First-principles data

Ge2BiSb3Te8 (Cm), sheet, 1 layer by HSE06@PBE -> computed band gap 0.7 eV
Th2S3-type Ti$_2$O$_3$(100) surface, film 11.8 angstroms in thickness by MACE-MPA-0 (machine-learned potential) -> surface energy 0.7 J/m²
Na$_4$FeO$_4$ (P$\bar{1}$, no. 2), magnesium-on-sodium substitution (Mg$_{Na}$) (site 3 of 4), 12.5% Mg doping by DFT (r2SCAN) -> net spin moment of the cell 8.999 μB, largest spin moment on one atom 3.915 μB
Ge2Al2S5 (P-3m1), sheet, 1 layer by rev-vdW-DF2 -> ionization potential 5.6 eV
CdBr$_2$, gallium-on-cadmium substitution (Ga$_{Cd}$) in a sheet, 1 of 12 replaced by DFT (PBE) -> net spin moment of the cell 1 μB, largest spin moment on one atom 0.325 μB
Ba$_2$Mn$_3$As$_2$O$_2$ (I$\bar{4}$m2, no. 119) by DFT (r2SCAN) (remark: doubtful: the average over energy may be far from the value at the Fermi level itself, and can even change the other way) -> spin polarisation near the Fermi level -24.56 %
AgAl3 (P2/c), (001) surface, 12.1 Å film by EAM (force field) -> surface energy 1.0 J/m²
Sc$_2$GaBi$_3$ (P$\bar{6}$m2, no. 187) by DFT (PBE) -> lattice constant a 4.650 Å, lattice constant c 9.201 Å
LiOsO3 (R-3c) by MACE-MPA-0 (machine-learned potential) -> volume 10 Å³ per atom
SnPb$_2$CdZnSe$_5$ (Cm, no. 8) by LAK (remark: doubtful: it includes the strain energy of another functional's geometry) -> energy of formation -0.6 eV per atom
MgZnHf4N6I2 (I4/mmm) by PET-OMat-S (machine-learned potential) -> energy of formation -1.2 eV per atom
MgHfN2 (I-42d), (110) surface, 8.6 Å film by HSE06@PBE -> computed smallest direct gap 2.421 eV
Y2GaN3 (R3) by DFT (PBEsol) -> hole mass (harmonic mean over directions) 0.744 m_e
W$_2$S$_3$Te (Pmn2$_1$, no. 31), 2D sheet, layer count 2 by DFT (LDA) (remark: doubtful) -> electron affinity 3.6 eV
Sn3SeTe2 (P-3m1) by DFT (PBEsol) -> volume 29 Å³ per atom
tetragonal PbTiO$_3$ (P4mm, no. 99), neutral missing oxygen atom (v$_{O}$) (1-fold site), 30-atom host supercell, chemical potentials taken from the elemental phases by DFT (PBE) -> defect formation energy 5.1 eV
Hf$_4$Se$_7$Te (Pm, no. 6), phosphorus-on-selenium substitution (P$_{Se}$) (site 4 of 7), 1 of 14 replaced by DFT (PBE) (remark: doubtful: it includes the strain energy of another functional's geometry) -> substitution energy 1.8 eV
YAlO$_3$ (R$\bar{3}$, no. 148) by MACE-MPA-0 (machine-learned potential) -> energy of formation -3.3 eV per atom [expt.: YAlO3 (perovskite, Pnma): formation enthalpy -1813.4 kJ/mol (298 K)]
W (Pm-3n), (111) surface, 6.9 Å film by PET-MAD-S 1.6 (machine-learned potential) -> surface energy 3.9 J/m² [expt.: W (Im-3m): mean surface energy 2.8 J/m² (crystal-vapor)]
LiZn, (111) slab, roughly 14 angstroms thick by DFT (PBEsol) -> work function 4.1 eV
VW$_2$Ge$_3$Si$_3$ (Cm, no. 8), aluminum-on-silicon substitution (Al$_{Si}$) (next to 2 Ge, 3 Si, 2 V and 3 W), 1 of 9 replaced by r2SCAN+SOC (remark: doubtful: it includes the strain energy of another functional's geometry) -> substitution energy 0.1 eV
TaTi$_3$Si$_4$ (Pmmm, no. 47), tungsten-on-tantalum substitution (W$_{Ta}$), 1 of 4 replaced by DFT (PBE) -> substitution energy 0.6 eV
chalcopyrite ZnGeAs$_2$ (I$\bar{4}$2d, no. 122) by hybrid DFT (HSE06) -> computed band gap 1.1 eV [expt.: band gap 1.15 eV]
Ti3CN2 (P-3m1) by DFT (PBEsol) -> lattice constant a 2.993 Å, lattice constant c 14.68 Å